U2Pd2Sn (P4/mbm); r²SCAN (remark: doubtful: it includes the strain energy of another functional's geometry); ΔHf -0.45 eV atom⁻¹
CoPdNi2 (P4/mmm); PBEsol; lowest optical phonon frequency at Γ (imaginary shown as negative) 125.2 cm^-1
VPtSSe3 (Cm), sheet, 1 layer; r2SCAN+D3(BJ); ΔHf -0.54 eV atom⁻¹
MgSc3Au2 (P4/mmm), neutral gold-on-scandium antisite defect (14-fold site), 54-atom cell; HSE12s; density of states within about 0.4 eV of the Fermi energy 0.551 states/eV per atom
CaTlI3, cadmium dopant on a thallium site in a sheet, 1 in 6; PBEsol; substitutional energy 1.32 eV
scheelite-type CaMoO4 (I4_1/a), palladium dopant on a molybdenum site, 1 in 4; PBEsol (remark: doubtful: it relaxed to a cell whose proportions differ from the given one's by over 8%); theoretical largest spacing between adjacent energy levels near the Fermi level 1.766 eV; theoretical HOMO-LUMO gap 0.766 eV [observed: undoped CaMoO4 (tetragonal scheelite, I41/a): band gap = 3.79 eV (powder, UV-vis diffuse reflectance)]
Mg2SnGeN4 (Pc), neutral Ge vacancy, 32-atom cell, from the pure elements; PBEsol; energy of formation 9.91 eV
YRhPdZn (F-43m), (110) surface, 6.8 Å film; HSE06; theoretical band gap 0.00 eV
Sn2Si3C4Ge (Imm2); LDA (remark: doubtful: it includes the strain energy of another functional's geometry); ΔHf 0.38 eV atom⁻¹
La2Sb (P4/nmm), (101) facet, 8.2 Å film; r²SCAN; ⟨dNN⟩ 3.256 Å; film thickness t from the outermost nuclear positions 6.433 Å; shortest interatomic distance 3.146 Å
MoCr, (010)-oriented film, about 11 Å thick ({110} on the underlying cubic axes); PBEsol; unit-cell parameter a 3.006 Å; lattice parameter b 4.172 Å; ⟨dNN⟩ 2.507 Å; thickness d from the bottommost to the topmost atom 8.579 Å
Pd7Ag6 (R-3m), (10-11) facet, 13.3 Å film; r²SCAN; surface formation energy 1.22 J/m2
kesterite Cu2ZnSnSe4 (I-4), Zr substituting for Sn, 1 in 5; r²SCAN; unit-cell parameter a 5.696 Å; length of lattice vector c 11.39 Å; mean dopant-site bond length (CN = 4) 2.561 Å; relative change in volume per atom -0.012 %
Cd5S4Se (I-4), (100) facet, 13.9 Å film; HSE06; theoretical minimum direct band gap 1.791 eV
Co3Pd2 (P3m1); PBEsol+DMFT; max. long-lived d moment (PM state) 1.565 Bohr magnetons; maximum instantaneous local moment of a d shell 1.876 Bohr magnetons
ScZrZn2 (Fm-3m); r2SCAN+SOC; atomic volume 18.4 A^3/atom